Computed values

At the DFT (PBEsol) level, the silver aluminum tin antimonide Ag4AlSnSb2 (space group P-4m2) shows a D_calc of 8.379 g/cc, a mean NN distance of 2.950 angstrom, a lattice parameter along the a axis of 4.223 angstrom, a unit cell dimension c of 9.121 angstrom and a ⟨d⟩ from the Al site to its 12 NNs of 3.028 angstrom. According to r²SCAN+D3(BJ), HfTaS3Se (space group Cm) has a D_calc of 6.919 g/cc, a mean NN distance of 2.502 angstrom, a lattice parameter along the a axis of 13.42 angstrom, a lattice parameter b of 3.501 angstrom, a unit cell dimension c of 6.099 angstrom and an angle between the a and c axes of the conventional cell of 116.4 °. According to DFT (r2SCAN), intermetallic Fe8Pt (space group I4/mmm) (ISPIN = 1) has a D_calc of 11.20 g/cc and a mean NN distance of 2.360 angstrom. According to DFT (PBEsol), MnCo7 (space group P-6m2) (remark: doubtful) has a D_calc of 9.411 g/cc, a mean NN distance of 2.423 angstrom, a lattice parameter along the a axis of 4.925 angstrom, a unit cell dimension c of 3.927 angstrom and a ⟨d⟩ from the Mn site to its 12 NNs of 2.445 angstrom. According to DFT (r2SCAN), Al2Sn2O7 (space group C2/c) has a D_calc of 4.712 g/cc, a mean NN distance of 1.840 angstrom, a lattice parameter along the a axis of 7.833 angstrom, a lattice parameter b of 7.207 angstrom, a unit cell dimension c of 10.43 angstrom and an angle between the a and c axes of the conventional cell of 105.1 °. At the DFT (PBEsol) level, the cesium sodium manganese hydride CsNaMnH6 (space group F-43m) shows a D_calc of 2.537 g/cc, a mean NN distance of 1.935 angstrom, a lattice parameter along the a axis of 8.280 angstrom and a ⟨d⟩ from the Cs site to its 12 NNs of 2.959 angstrom. According to DFT (r2SCAN), the cobalt tin arsenide Co5SnAs2 (space group Immm) has a D_calc of 8.776 g/cc, a mean NN distance of 2.349 angstrom, a lattice parameter along the a axis of 3.547 angstrom, a lattice parameter b of 5.482 angstrom, a unit cell dimension c of 10.96 angstrom and a mean radius of the first coordination shell around the cobalt site of 2.580 angstrom. According to DFT (r2SCAN), Zn2PAs3 (space group Cmc21) has a D_calc of 4.958 g/cc, a mean NN distance of 2.345 angstrom, a lattice parameter along the a axis of 11.78 angstrom, a lattice parameter b of 6.795 angstrom, a unit cell dimension c of 6.471 angstrom and a mean radius of the first coordination shell around the arsenic site of 2.332 angstrom. At the HSE06+D3 level, ZnSnO2 (space group Imma) shows a D_calc of 5.301 g/cc, a mean NN distance of 2.054 angstrom, a lattice parameter along the a axis of 5.441 angstrom, a lattice parameter b of 5.525 angstrom, a unit cell dimension c of 9.007 angstrom and a ⟨d⟩ from the Zn site to its 4 NNs of 2.005 angstrom. According to DFT (PBEsol), the aluminum vanadium chromium nitride Al2VCr2N5 (space group R3m) (remark: doubtful) has a D_calc of 5.440 g/cc, a mean NN distance of 2.005 angstrom, a lattice parameter along the a axis of 2.907 angstrom, a unit cell dimension c of 34.90 angstrom and a ⟨d⟩ from the Al site to its 6 NNs of 2.029 angstrom. According to DFT (r2SCAN), Sn3SeTe2 (space group I4/mmm) has a D_calc of 6.231 g/cc, a mean NN distance of 3.070 angstrom, a lattice parameter along the a axis of 4.431 angstrom, a unit cell dimension c of 18.74 angstrom and a ⟨d⟩ from the Sn site to its 6 NNs of 3.131 angstrom. According to hybrid DFT (HSE06), ordered Mg0.2Cd0.4Hg0.4S (space group R3m) has a D_calc of 5.350 g/cc, a mean NN distance of 2.524 angstrom, a lattice parameter along the a axis of 4.149 angstrom, a unit cell dimension c of 50.63 angstrom and a ⟨d⟩ from the S site to its 4 NNs of 2.539 angstrom. At the DFT (r2SCAN) level, SbAl4N2As3 (space group I-4m2) shows a D_calc of 4.487 g/cc, a mean NN distance of 2.192 angstrom, a lattice parameter along the a axis of 3.330 angstrom, a unit cell dimension c of 32.20 angstrom and a ⟨d⟩ from the Sb site to its 4 NNs of 3.066 angstrom. At the DFT (r2SCAN) level, TlAlPAs (space group Pmm2) shows a D_calc of 5.596 g/cc, a mean NN distance of 2.498 angstrom, a lattice parameter along the a axis of 4.116 angstrom, a lattice parameter b of 4.135 angstrom, a unit cell dimension c of 11.76 angstrom and a ⟨d⟩ from the Tl site to its 4 NNs of 2.612 angstrom. At the DFT (r2SCAN) level, cubic RbCdF3 shows a D_calc of 4.875 g/cc, a mean NN distance of 2.397 angstrom, a lattice parameter along the a axis of 4.428 angstrom and a ⟨d⟩ from the Cd site to its 6 NNs of 2.214 angstrom. Experiment gives it a density of 4.971 g/cm³ (perovskite (cubic), 298 K, X-ray) and a = 4.398 Å. At the DFT (r2SCAN) level, CaScSeS (space group R3m) shows a D_calc of 3.798 g/cc, a mean NN distance of 2.720 angstrom, a lattice parameter along the a axis of 3.896 angstrom, a unit cell dimension c of 19.56 angstrom and a ⟨d⟩ from the Sc site to its 6 NNs of 2.710 angstrom. At the hybrid DFT (HSE06) level, ordered FeSi4As1.5P2.5 (space group P1) (P1 configuration, 47% heteroatomic pairs) shows a D_calc of 4.011 g/cc, a mean NN distance of 2.264 angstrom, a lattice parameter along the a axis of 6.098 angstrom, a lattice parameter b of 6.298 angstrom and a unit cell dimension c of 8.608 angstrom. According to DFT (PBEsol), MgCuZn2O4 (space group I-42m) has a D_calc of 5.011 g/cc, a mean NN distance of 1.965 angstrom, a lattice parameter along the a axis of 4.505 angstrom, a unit cell dimension c of 9.229 angstrom and a ⟨d⟩ from the Cu site to its 4 NNs of 1.972 angstrom. At the DFT (r2SCAN) level, intermetallic Fe5Zn (space group Cmmm) shows a D_calc of 7.983 g/cc, a mean NN distance of 2.475 angstrom, a lattice parameter along the a axis of 4.027 angstrom, a lattice parameter b of 12.03 angstrom, a unit cell dimension c of 2.959 angstrom and a ⟨d⟩ from the Zn site to its 14 NNs of 2.668 angstrom. According to HSE06+D3, C6N4 (space group P-43m) has a D_calc of 3.335 g/cc, a mean NN distance of 1.419 angstrom, a lattice parameter along the a axis of 5.034 angstrom and a smallest separation between any carbon atom and another atom of 1.417 angstrom. At the DFT (PBEsol) level, V2FePtNi4Pd4 (space group P1) shows a D_calc of 11.00 g/cc, a mean NN distance of 2.541 angstrom, a lattice parameter along the a axis of 5.245 angstrom, a lattice parameter b of 5.269 angstrom, a unit cell dimension c of 6.373 angstrom and a ⟨d⟩ from the V site to its 12 NNs of 2.625 angstrom. According to DFT (PBEsol), intermetallic YPd (space group Cmcm) has a D_calc of 7.516 g/cc, a mean NN distance of 2.873 angstrom, a lattice parameter along the a axis of 3.675 angstrom, a lattice parameter b of 10.37 angstrom, a unit cell dimension c of 4.528 angstrom and a ⟨d⟩ from the Pd site to its 9 NNs of 2.932 angstrom. According to DFT (r2SCAN), Y4AsSb2Se (space group Imma) (Imma configuration, 62% heteroatomic pairs) has a D_calc of 5.759 g/cc, a mean NN distance of 2.991 angstrom, a lattice parameter along the a axis of 8.508 angstrom, a lattice parameter b of 12.01 angstrom and a unit cell dimension c of 8.497 angstrom. At the DFT (r2SCAN) level, W (space group Im-3m) shows a D_calc of 19.20 g/cc, a mean NN distance of 2.744 angstrom, a lattice parameter along the a axis of 3.168 angstrom and a smallest separation between any tungsten atom and another atom of 2.744 angstrom. Measurements on it find a density of 19.35 g/cm³ (bcc, 298 K, uncertain) and a = 3.158 Å (bcc, 298 K).